First-principles data

formula; symmetry; case; theory; remark; calculated band gap [eV]; expt.
monoclinic Pt3S2Se4; C2/m, no. 12; two-dimensional (2D) nanosheet, 1-layer; r2SCAN+D3(BJ)-ATM; -; 1.77; -
trigonal TiSiC2; P3m1, no. 156; -; DFT-HSE06; -; 1.73; -
Ta2O5; Cmmm; (010) surface, 6.5 Å film; HSE06@PBE; -; 3.79; bulk Ta2O5 (phase not stated): band gap 4.0 eV
tetragonal CrW2HfN2; P4mm, no. 99; (110) facet, thickness t = 8.6 Å; DFT (LDA); doubtful; 0.00; -
cubic BAs; -; -; HSE03; -; 1.67; band gap 1.8 eV (approximate value)
orthorhombic Sb2Se3; Pnma, no. 62; two-dimensional (2D) nanosheet, 2-layer-thick film; HSE06@PBE; -; 1.20; bulk Sb2Se3 (orthorhombic, Pnma): band gap 1.2 eV
MgO; F-43m; (110) surface, 8.2 Å film; DFT-PBEsol; -; 2.74; bulk MgO (rock salt, Fm-3m): band gap 7.7 eV
chalcopyrite AlAgSe2; -; (110) facet, thickness t = 10.4 Å; HSE06@PBE; -; 2.65; bulk AlAgSe2 (chalcopyrite, I-42d): band gap 2.55 eV
KIn2Ga; F-43m; -; DFT-HSE06; -; 0.00; -
hexagonal GaAl2Mn6MgAs3; P-6m2, no. 187; -; DFT (LDA); -; 0.00; -
trigonal Al2AsSb; P3m1, no. 156; -; rSCAN; -; 0.71; -
BaTaSbO6; P312; -; DFT-PBEsol; -; 2.74; -
trigonal ZnMgO2; P3m1, no. 156; (11-20) facet, thickness t = 6.6 Å; DFT-HSE06; -; 3.81; Mg0.5Zn0.5O (alloy): band gap 4.5 eV (film, metastable solid solution)
orthorhombic Ge2SSe; Pmc21, no. 26; two-dimensional (2D) nanosheet, 2-layer-thick film; HSE06@PBE; -; 1.83; bulk Ge2SSe (alloy, Pnma): band gap 1.38 eV (polarised absorption and photoreflectance)
Na4TlF4Br; C2/m; -; HSE06@PBE; -; 1.56; -
AlAs; -; -; RPBE; -; 1.61; band gap 2.17 eV (indirect, approximate)
ZrSi; -; (010) thin film, approximately 10 Å thick, with Pd on the outermost Zr sites; DFT-PBE; -; 0.00; -
rhombohedral Sb2STe2; R3m, no. 160; two-dimensional (2D) nanosheet, 3-layer-thick film; PBE+D3; -; 0.00; -
AuInTe2; R3m; -; PBE+D3; -; 0.00; -
monoclinic CdPdHf4; C2/m, no. 12; (100) facet, thickness t = 11.8 Å; DFT-r2SCAN; -; 0.00; -
antifluorite Be2B; -; (111) facet, thickness t = 7.9 Å; DFT-PBEsol; -; 0.00; -
tetragonal NbScO4; I41/a, no. 88; -; vdW-DF; -; 3.19; NbScO4 (monoclinic wolframite-type, P2/c): band gap 4.8 eV (powder, UV-vis diffuse reflectance)
Al2PAs; Pmn21; -; DFT (LDA); -; 1.36; -
Al6SbAs5; P31m; -; revPBE; -; 1.44; -